Computed values

With RPBE, we obtain for CsYCdSe3 [Cmcm] an E_f of -1.34 eV atom⁻¹.

Experiment gives HgF2 (Fm-3m) a formation enthalpy of -400 kJ/mol, or -1.38 eV/atom (298 K). With DFT (PBE), we obtain for cubic mercuric fluoride an E_f of -1.39 eV atom⁻¹.

When Sr2TiO4 (I4/mmm) is measured, the formation enthalpy is -2288 kJ/mol (298 K, Kubaschewski's thermochemical tables). With RPBE, we obtain for K2NiF4-type strontium orthotitanate an E_f of -2.86 eV atom⁻¹.

When H4B2O4 (phase not stated) is measured, the formation enthalpy is -1410 kJ/mol (single crystal, 298.15 K, solution reaction calorimetry). Calculations on tetrahydroxydiboron [P2₁/c] with RPBE (remark: it relaxed far from the starting structure) yield an E_f of -1.29 eV atom⁻¹.